First-principles data

compound; space group; case; method; remark; result; expt.
NiSi2; P-3m1; (0001) face, 5.3 Å film; DFT (PBE); doubtful; density of states within about 0.2 eV of the Fermi energy 0.894 states/eV per atom; -
ZrHfSi2; P21/m; (100) face, 10.6 Å film; r2SCAN meta-GGA; doubtful: it includes the strain energy of another functional's geometry; specific surface energy 1.89 J/m^2; -
InZnScO4; R3m; (11-20) face, 5.1 Å film; DFT (PBEsol); -; conduction band minimum below the vacuum level 3.66 eV; -
TaSiC2; P63mc; (11-20) face, 4.8 Å film; DFT (PBEsol); -; work function φ 4.27 eV; -
GaS; P-6m2; two-dimensional structure, 2 layers; PBE+D3(BJ); -; directional harmonic mean hole mass ⟨1/m_h*⟩⁻¹ 4.316 mₑ; -
InGaAl2N4; P3m1; -; DFT (PBE); -; volume per atom 12.2 Å³ per atom; -
TiZrO4; I-4m2; (100) face, 3.9 Å film; HSEsol; -; calculated lowest direct band-gap energy E_dir 5.569 eV; bulk TiZrO4 (alloy, Pbcn): band gap 3.65 eV (diffuse reflectance at room temperature)
AgNa5K2Se4; Cm; -; PBE+D3; doubtful: it includes the strain energy of another functional's geometry; formation energy referenced to the C2/m phases of KAg3Se2 and KNa3Se2 -46.73 meV atom⁻¹; -
CaNi2Si; P63/mmc; (10-10) surface, 10.3 Å film; DFT-LDA; -; work function φ 3.87 eV; -
GeSb2S2Te2; -; two-dimensional structure; DFT (PBEsol); doubtful; IP 5.19 eV; -
15R-SiC; R3m; -; DFT (PBEsol); -; "a-axis length 3.080 Å; c-axis lattice parameter 37.79 Å"; a = 3.073, c = 37.7 Å (15R1 (cchch stacking), hexagonal axes)
Cd3SSeTe; P3m1; P-on-Te substitution (site 1 of 2), 16.7% P; DFT (PBE); doubtful; "total magnetic moment per cell 0.000 Bohr magnetons; maximum spin magnetic moment on a single atom 0.000 Bohr magnetons"; -
rock-salt TlBr; Fm-3m; neutral Tl self-interstitial, 32-atom cell; DFT (PBE); -; max. displacement of host atoms 0.420 Å; -
GeSb2Se4; R3m; -; rev-vdW-DF2; -; volume per atom 26.0 Å³ per atom; -
Zn2MgO3; P3m1; -; DFT (PBE); -; volume per atom 12.3 Å³ per atom; -
AlGaAs2; -; thin (11-20)-oriented layer, about 10 Å thick ({110} on the underlying cubic axes), with P for the outermost As; PBE0@PBE; -; calculated bandgap energy 2.10 eV; -
NaZnAs; P4/nmm; neutral As-on-Zn antisite, under +2.25% of biaxial strain in the (001) plane, 24-atom cell, from the pure elements; DFT (PBEsol); -; defect formation energy 1.77 eV; -
Al2Ga3AsSb4; Cm; -; PET-OMAD-S (machine-learned potential); -; softest optical mode frequency at q = 0 (negative if unstable) 51.21 1/cm; -
SnGe7Si2; Cm; B-on-Ge substitution (site 4 of 7), 1 in 21; DFT (PBEsol); -; "a-axis length 6.883 Å; lattice constant b 3.974 Å; c-axis lattice parameter 16.59 Å; average distance from the dopant site to its 4 nearest neighbors 2.134 Å; relative change in mean atomic volume -3.551 %"; -
Al2GeSiO7; Cm; (010) face, 7.8 Å film; SCAN; -; conduction band minimum below the vacuum level 4.17 eV; -
Ga2NAs; R3m; (11-20) surface, 3.6 Å film; DFT (PBEsol); -; conduction band minimum below the vacuum level 3.45 eV; -
Al2CuAg; Imm2; (100) face, 8.7 Å film; DFT (PBE); -; work function φ 4.12 eV; -
CdHg2Te3; Imm2; (010) surface, 6.9 Å film; r2SCAN meta-GGA; -; calculated bandgap energy 1.32 eV; -
GaIn2P2As; P3m1; (11-20) face, 8.2 Å film; DFT (PBE); doubtful: it includes the strain energy of another functional's geometry; specific surface energy 0.49 J/m^2; -
Ge8SSe5Te2; Pm; -; rev-vdW-DF2; -; ΔH_f -0.21 eV per atom; -
TiZrHfN3; Imm2; -; DFT (PBEsol); -; ΔH_f -1.88 eV per atom; -
VTl2CS; P-6m2; -; DFT (PBE); -; "density of states within about 0.2 eV of the Fermi energy 0.562 states/eV per atom; near-E_F spin polarization 67.25 %; maximum spin magnetic moment on a single atom 0.896 Bohr magnetons"; -
AlGa2As3; P3m1; neutral Al vacancy, 54-atom cell; DFT (PBE); doubtful; "total magnetic moment per cell 0.500 Bohr magnetons; maximum spin magnetic moment on a single atom 0.047 Bohr magnetons"; -
PtCoFe; Imm2; -; EAM (force field); -; volume per atom 12.1 Å³ per atom; -
GaInN2; P3m1; neutral Ga vacancy (site 1 of 2), 32-atom cell, from the pure elements; DFT (PBEsol); -; defect formation energy 6.73 eV; -
Cu2Sr3BaO6; C2; Li-on-Cu substitution (site 1 of 2), 25% Li; DFT (PBEsol); -; density of states within about 0.4 eV of the Fermi energy 0.131 states/eV per atom; -
NiCo3Si4; R3; Au-on-Ni substitution, 1 in 4; DFT (PBE); -; density of states within about 0.4 eV of the Fermi energy 0.372 states/eV per atom; -